According to CAM-B3LYP+SOC, Cd2HgZnS3Se in Pm has an average volume per atom of 25.0 Å³/atom.

At the r2SCAN level, Al₂CO in P-4m2 (under biaxial strain of -1% in the (001) plane) shows an average volume per atom of 11.0 Å³/atom.

At the PET-OMat-S (machine-learned potential) level, LiGa2Ge in P4/mmm shows an average volume per atom of 17.3 Å³/atom.

According to PBEsol, NbKO₃ in R-3 has an average volume per atom of 15.0 Å³/atom. As measured, NbKO3 (P4mm) has a volume of 12.98 Å³/atom (diffraction).

At the r2SCAN level, AlIn₃As₂Sb₂ in P3m1 (pressure: 2 GPa) shows an average volume per atom of 29.2 Å³/atom.

According to PET-MAD-S 1.6 (machine-learned potential), Zr5Al in Cmmm has an average volume per atom of 22.0 Å³/atom.

According to HSE06, Li₂Ba₂SbBi in P-6m2 has an average volume per atom of 32.5 Å³/atom.

According to PET-OMat-S (machine-learned potential), NiAgP in I4/mmm has an average volume per atom of 14.5 Å³/atom.

According to GFN1-xTB (tight binding), c-TiS₂ has an average volume per atom of 18.8 Å³/atom. As measured, TiS2 (C2/m) has a volume of 39.12 Å³/atom (diffraction).

According to PET-OMat-S (machine-learned potential), SnMg₄Se₂Te₃ in R3m has an average volume per atom of 25.5 Å³/atom.

At the PBEsol level, Pb₂MgSSe₂ in P-3m1 shows an average volume per atom of 24.8 Å³/atom.

At the HSE06 level, Al₂S₂Se in Cc shows an average volume per atom of 23.4 Å³/atom.

According to r2SCAN, Hg₅Se₄Te in R3m has an average volume per atom of 30.7 Å³/atom.

According to PET-MAD-S 1.6 (machine-learned potential), ThCa₂S₄ in Cmmm (under uniaxial strain of -4.5% in the [001] direction) has an average volume per atom of 27.0 Å³/atom.

At the r2SCAN level, GaSc₂Y₃N₆ in C2/m shows an average volume per atom of 12.8 Å³/atom.

At the r²SCAN+SOC level, BaAu3Si in R3m shows an average volume per atom of 23.1 Å³/atom.

At the LDA level, SnInCuMg in P3m1 shows an average volume per atom of 21.0 Å³/atom.

At the PET-OMAD-S (machine-learned potential) level, CdO in I4/m (under uniaxial strain of +3.6% in the [100] direction) shows an average volume per atom of 19.2 Å³/atom. When unstrained CdO (Fm-3m) is measured, the volume is 12.94 Å³/atom (diffraction).

According to PBEsol, B₂Al₂P₃As in P3m1 has an average volume per atom of 16.4 Å³/atom.

According to optB88-vdW, BiMgNaO₄ in I-4 (pressure: 20 GPa) has an average volume per atom of 11.3 Å³/atom.

According to r2SCAN, La₂MgGeO₆ in R-3 (pressure: 20 GPa) has an average volume per atom of 10.7 Å³/atom.

At the MS0 level, PtCs₂I₆ in Fm-3m shows an average volume per atom of 44.2 Å³/atom. Experimentally, it has a volume of 40.73 Å³/atom (diffraction).

According to SevenNet-l3i5 (machine-learned potential), Pd₃CaB in P4mm has an average volume per atom of 15.9 Å³/atom.

According to r2SCAN, SnKS₃ in P-1 (under biaxial strain of -3% in the (001) plane) has an average volume per atom of 27.1 Å³/atom.